First-principles data

With DFT-PBEsol, we obtain for orthorhombic ordered Mg0.25Cd0.75O (space group Pmmm) a volume of 12 Å^3/atom.
With DFT-PBEsol, we obtain for tetragonal InAu2Y3 (space group P4/mmm) (biaxially strained by +1% in the (100) plane) a volume of 24 Å^3/atom.
With PET-OMAD-S+D3(BJ) (machine-learned potential), we obtain for tialite (aluminum titanate) (+1% strain applied along the [001] axis) a volume of 10 Å^3/atom.
Calculations on monoclinic Sn2Si3C3 (space group Pm) with hybrid DFT (HSE06) yield a volume of 15 Å^3/atom.
Calculations on rhombohedral ZrYPSe (space group R3m) with LAK yield a volume of 22 Å^3/atom.
With PET-MAD-S 1.6 (machine-learned potential), we obtain for WMo2Pt (space group Ama2) a volume of 16 Å^3/atom.
In experiments on HfO2 (P21/c) at ambient pressure, the volume is 11.53 Å³/atom (diffraction). Calculations on rutile HfO2 (space group P42/mnm) (at 2.5 GPa) with DFT (r2SCAN) yield a volume of 12 Å^3/atom.
Calculations on monoclinic SnSi2 (space group C2/m) with GFN1-xTB (tight binding) yield a volume of 25 Å^3/atom.
With DFT (r2SCAN), we obtain for tetragonal Ag3CuMg2Ca6 (space group I4mm) a volume of 27 Å^3/atom.
When unstrained YInO3 (P63cm) is measured, the volume is 13.86 Å³/atom (diffraction). With r2SCAN+D3(BJ), we obtain for orthorhombic perovskite yttrium indium oxide (biaxially strained by +1.6% in the (010) plane) a volume of 13 Å^3/atom.
With hybrid DFT (HSE06), we obtain for tetragonal NiPd5 (space group P4/mmm) (remark: doubtful) a volume of 15 Å^3/atom.
With DFT-PBEsol, we obtain for rhombohedral AlB3N3Sb (space group R3m) a volume of 10 Å^3/atom.
Measurements on Zn3V (Pm-3m) find a volume of 14.24 Å³/atom (diffraction). With hybrid DFT (HSE06), we obtain for orthorhombic Zn3V (space group Fmmm) a volume of 15 Å^3/atom.
With DFT (LDA), we obtain for SiGe (space group R-3m) a volume of 21 Å^3/atom.
Calculations on MgHgZnSe3 (space group P3m1) (-2% biaxial strain in the (11-20) plane) with AM05 yield a volume of 25 Å^3/atom.
With DFT-PBEsol, we obtain for trigonal Al2GaNP2 (space group P3m1) (biaxially strained by +1% in the (0001) plane) a volume of 17 Å^3/atom.